Simulation summary

PBE predicts that WTiSi4 (Amm2, no. 38) (-3.6% (001) biaxial strain, out-of-plane dimension fixed) has an electronic density of states near the Fermi level (within about 0.2 eV) of 0.564 states/eV per atom, a strain energy of 46.44 meV/atom and a mean biaxial stress (tension positive) of -15.89 GPa.
PBEsol predicts that InAg2Au (P-6m2, no. 187) has an electronic density of states near the Fermi level (within about 0.2 eV) of 0.250 states/eV per atom, a G_Hill of 25.22 GPa, a Hill Young's modulus EH of 70.07 GPa, an elastic modulus C11 of 133.2 GPa, an elastic modulus C12 of 96.04 GPa and an elastic modulus C13 of 83.27 GPa.
r²SCAN predicts that InH2F (P4/mmm, no. 123) (uniaxial [001] strain of +0.75%) has an electronic density of states near the Fermi level (within about 0.2 eV) of 0.058 states/eV per atom, a strain energy of 0.513 meV/atom and a uniaxial tensile stress (negative in compression) of 1.747 GPa.
r²SCAN predicts that Fe3Si (Fm-3m) has an electronic density of states near the Fermi level (within about 0.2 eV) of 0.682 states/eV per atom, a Fermi-surface average of vF of 4.205 10⁵ m/s, a spin polarization P close to the Fermi level of -34.71 % and a largest local magnetic moment (spin contribution) of 2.580 Bohr magnetons. In experiments on it, the ordered moment is 2.2 μB (for Fe).
AM05 predicts that NbMoCN (P3m1) (+2.4% biaxial strain in the (0001) plane, other dimensions held) has an electronic density of states near the Fermi level (within about 0.2 eV) of 0.358 states/eV per atom, a strain energy of 26.47 meV/atom and a mean biaxial stress (tension positive) of 16.26 GPa.
PBEsol predicts that HfTi3Si4 (Pmmm, no. 47) (cell parameters taken from Ti3VSi4) has an electronic density of states near the Fermi level (within about 0.2 eV) of 0.532 states/eV per atom.
WC gives PbGe (F-43m, no. 216) (under biaxial strain of +0.75% in the (110) plane) an electronic density of states near the Fermi level (within about 0.2 eV) of 0.209 states/eV per atom and a Fermi-surface average of vF of 8.008 10⁵ m/s.
r²SCAN gives NbTiO4 (Cmmm, no. 65) (+1.12% shear deformation between [010] and [001]) an electronic density of states near the Fermi level (within about 0.2 eV) of 0.583 states/eV per atom.
vdW-DF-cx gives Al2Mn (Fm-3m) an electronic density of states near the Fermi level (within about 0.2 eV) of 0.823 states/eV per atom, a Fermi-surface average of vF of 4.258 10⁵ m/s, a spin polarization P close to the Fermi level of -38.15 % and a largest local magnetic moment (spin contribution) of 2.678 Bohr magnetons.
PW91 gives NbTaAsP (Imm2, no. 44) (under biaxial strain of -0.8% in the (100) plane) (remark: doubtful: the k-mesh, or the interpolation on it, may be too coarse) an electronic density of states near the Fermi level (within about 0.2 eV) of 0.148 states/eV per atom.
PBE gives Ti4Cr2AlSn (R-3m) (on the lattice of Ti4Mo2AlSn) (remark: doubtful) an electronic density of states near the Fermi level (within about 0.2 eV) of 0.566 states/eV per atom.
PBE predicts that copper gallium sulfide (CuGaS2) (P3m1, no. 156) (under biaxial strain of -1% in the (0001) plane) has an electronic density of states near the Fermi level (within about 0.2 eV) of 0.100 states/eV per atom.
PBE+D3 predicts that PbBaO2S (P4/mmm, no. 123) (cell parameters taken from BaSnO2S) (remark: doubtful) has an electronic density of states near the Fermi level (within about 0.2 eV) of 0.202 states/eV per atom.
PBEsol gives Ni4SiPd3 (Pm) (spins alternating (010) planes) an electronic density of states near the Fermi level (within about 0.2 eV) of 1.300 states/eV per atom and a ΔE relative to the ferromagnetic (FM) start of 0.61 meV per Ni atom.
AM05 gives bcc iridium an electronic density of states near the Fermi level (within about 0.2 eV) of 1.795 states/eV per atom, a Fermi-surface average of vF of 3.788 10⁵ m/s, a spin polarization P close to the Fermi level of -13.88 % and a largest local magnetic moment (spin contribution) of 0.522 Bohr magnetons.
r²SCAN+rVV10 predicts that an atomically thin sheet of Pt3Ge5S3Se5 has an electronic density of states near the Fermi level (within about 0.2 eV) of 0.369 states/eV per atom.
PBEsol predicts that PdPtFe3 (P4mm, no. 99) (cell parameters taken from Fe3PtNi) has an electronic density of states near the Fermi level (within about 0.2 eV) of 0.847 states/eV per atom, a spin polarization P close to the Fermi level of -13.54 % and a largest local magnetic moment (spin contribution) of 2.810 Bohr magnetons.
WC gives NiCoFeMn (Pmm2, no. 25) an electronic density of states near the Fermi level (within about 0.2 eV) of 1.188 states/eV per atom, a Fermi-surface average of vF of 2.298 10⁵ m/s, a spin polarization P close to the Fermi level of 30.53 % and a largest local magnetic moment (spin contribution) of 2.072 Bohr magnetons.
PBE gives TiScN2 (Pmmn, no. 59) (uniaxial [010] strain of -2%) an electronic density of states near the Fermi level (within about 0.2 eV) of 0.295 states/eV per atom, a strain energy of 6.277 meV/atom and a uniaxial tensile stress (negative in compression) of -9.790 GPa.
PBE predicts that Al3NiPtRu (P4mm, no. 99) has an electronic density of states near the Fermi level (within about 0.2 eV) of 0.294 states/eV per atom, a direction-averaged ωp of 5.168 eV, a basal-plane Drude plasma energy ħω_p of 5.819 eV, a c-axis unscreened plasma energy of 3.521 eV, a ⟨ρλ⟩ (orientational average) of 13.16 10⁻¹⁶ Ω m² and a basal-plane resistivity scaling figure of merit (ρ0λ) of 10.19 10⁻¹⁶ Ω m².
AM05 predicts that PtNi3Al4 (R3) (-1% uniaxial strain along [0001]) (remark: doubtful) has an electronic density of states near the Fermi level (within about 0.2 eV) of 0.254 states/eV per atom.
PBEsol predicts that IrRu3 (Imm2, no. 44) (under biaxial strain of +1.6% in the (100) plane) has an electronic density of states near the Fermi level (within about 0.2 eV) of 0.826 states/eV per atom, a Fermi-surface average of vF of 5.825 10⁵ m/s, a strain energy of 15.68 meV/atom and a mean biaxial stress (tension positive) of 11.38 GPa.
WC predicts that Sn4Cu (Ccce, no. 68) (uniaxial [010] strain of -2%) has an electronic density of states near the Fermi level (within about 0.2 eV) of 0.453 states/eV per atom.
PBE predicts that Ba2NbSnO6 (Pmm2) has an electronic density of states near the Fermi level (within about 0.2 eV) of 0.111 states/eV per atom.